First-principles data

Formula & Space group & System & Theory & Remark & Result & observed \\
\hline
Rb2SrO2 & P-3m1 & - & PBEsol+D3 & doubtful: it relaxed to a cell whose proportions differ from the given one's by over 8% & B$_{0}$ 25 GPa & - \\
LaPdCu$_{4}$ & Cmmm & - & DFT-PBEsol & without LO-TO splitting & highest phonon wavenumber at q = 0 (without LO–TO splitting) 270 cm-1 & - \\
Sc$_{2}$CS & R3m & under biaxial strain of -1% in the (0001) plane & PBEsol on HSE06 bands with spin–orbit coupling & - & μ$_{e}$ at room temperature (⊥ strained plane) 237.4 cm²/Vs & - \\
InSH & P$\bar{6}$m2 & constrained to the ScSH lattice & DFT-r2SCAN & - & density of states within about 0.2 eV of the Fermi energy 0.251 states/eV per atom; average electron speed at the Fermi level 5.297 10⁵ m/s & - \\
Cd$_{5}$S$_{3}$SeTe & Imm2 & - & r²SCAN+D3(BJ) & doubtful: it includes the strain energy of another functional's geometry & formation enthalpy -0.74 eV per atom & - \\
Ba$_{2}$Ta$_{2}$O$_{7}$ & Imma & - & evGW0@r²SCAN & - & calculated VBM–CBM gap 4.81 eV & - \\
Ga$_{2}$AlBN$_{4}$ & P$\bar{4}$2m & - & DFT-PBEsol & - & min. optical phonon freq. at Γ (imag. as negative) 199.8 cm-1; mean electronic dielectric constant ε$_{∞}$ 5.501; direction-averaged lattice contribution to the thermal conductivity at room temperature 83.32 W m-1 K-1; κ$_{ph}$(300 K) perpendicular to the c axis 90.06 W m-1 K-1; c-axis component of the lattice thermal conductivity tensor at room temperature 69.84 W m-1 K-1; isotopically pure lattice thermal conductivity κ$_{pure}$ at room temperature, averaged over x, y and z 90.63 W m-1 K-1 & - \\
Re$_{2}$GaC & R3m & - & SevenNet-0 (machine-learned potential) & doubtful: it relaxed to a cell whose proportions differ from the given one's by over 8% & V/N 13.0 Å^3/atom & - \\
ordered Si$_{0.5}$Sn$_{0.5}$ & P$\bar{6}$m2 & under 1 GPa pressure & DFT-HSE06 & - & calculated VBM–CBM gap 0.71 eV & - \\
ordered Ge$_{0.25}$Si$_{0.75}$ & Pmmn & under biaxial strain of +1.5% in the (001) plane & GFN1-xTB (tight binding) & - & calculated VBM–CBM gap 0.26 eV & - \\
InPbTe & R$\bar{3}$m & - & vdW-DF2 & - & calculated VBM–CBM gap 0.00 eV & - \\
La2CoGe & R3m & on the lattice of La2CoSi & DFT-HSE06 & - & density of states within about 0.2 eV of the Fermi energy 0.600 states/eV per atom; average electron speed at the Fermi level 3.100 10⁵ m/s & - \\
In$_{2}$BSb$_{3}$ & P3m1 & - & DFT-HSE06 & - & V/N 29.2 Å^3/atom & - \\
CdGaSbSe & R3m & under biaxial strain of -2% in the (0001) plane & PBEsol+D3 & doubtful: the gap is so narrow that the bands may be crossed or inverted & calculated minimum vertical band gap 0.063 eV & - \\
2H-molybdenum ditelluride & - & sheared by +4.5% between the [1$\bar{1}$00] and [0001] axes & evGW0@PBEsol & - & calculated minimum vertical band gap 1.396 eV & MoTe2 (P63/mmc): smallest direct gap 1.06 eV (roughly, as the A exciton's energy, at an unstated temperature, by spectroscopic ellipsometry, on exfoliated multilayer flakes) \\
BaSrAu$_{2}$Si$_{4}$P$_{6}$ & Pm & - & DFT-HSE06 & - & crystal density 4.739 g/cm3; mean nearest-neighbour (NN) spacing 2.416 Å; lattice parameter a 4.696 Å; b 10.42 Å; unit-cell edge length c 6.881 Å; lattice angle β of the conventional cell 107.4 degrees & - \\
RbCdAs & P4/nmm & constrained to the KCdAs lattice & TPSSh & - & calculated VBM–CBM gap 1.06 eV & - \\
Ta$_{2}$FeCoPt$_{4}$ & Cmmm & constrained to the Ta$_{2}$FeCoNi$_{4}$ lattice & DFT-PBEsol & - & min. optical phonon freq. at Γ (imag. as negative) 93.64 cm-1 & - \\
FeSi-type RuSi & P213 & +0.5% uniaxial strain along [110] & DFT-HSE06 & - & calculated minimum vertical band gap 0.869 eV; strain-induced change in total energy 0.341 meV per atom; uniaxial stress σ (positive in tension) 1.688 GPa & unstrained RuSi (P213): band gap 0.31 eV (activated resistivity) \\
SnGeSe4 & I-4 & - & PET-OMat-S (machine-learned potential) & - & direction-averaged lattice contribution to the thermal conductivity at room temperature 1.333 W m-1 K-1; κ$_{ph}$(300 K) perpendicular to the c axis 1.288 W m-1 K-1; c-axis component of the lattice thermal conductivity tensor at room temperature 1.424 W m-1 K-1; isotopically pure lattice thermal conductivity κ$_{pure}$ at room temperature, averaged over x, y and z 1.350 W m-1 K-1 & - \\
Mg2Cd2Se2TeS & P1 & - & DFT-HSE06 & - & calculated minimum vertical band gap 2.408 eV & - \\
NbV3Ni8 & Immm & -0.5% biaxial strain in the (001) plane & DFT-r2SCAN & - & density of states within about 0.4 eV of the Fermi energy 0.640 states/eV per atom; strain-induced change in total energy 0.854 meV per atom; ⟨σ$_{∥}$⟩ (tension positive) -2.402 GPa & - \\
6H-zinc sulfide & - & - & r²SCAN+D4 & - & V/N 19.4 Å^3/atom & ZnS (10-layer polytype, P63mc): volume 19.76 Å³/atom (diffraction) \\
Al$_{6}$SbAs$_{5}$ & Cm & constrained to the Ga$_{6}$SbAs$_{5}$ lattice & r²SCAN+rVV10 & - & calculated minimum vertical band gap 0.384 eV & - \\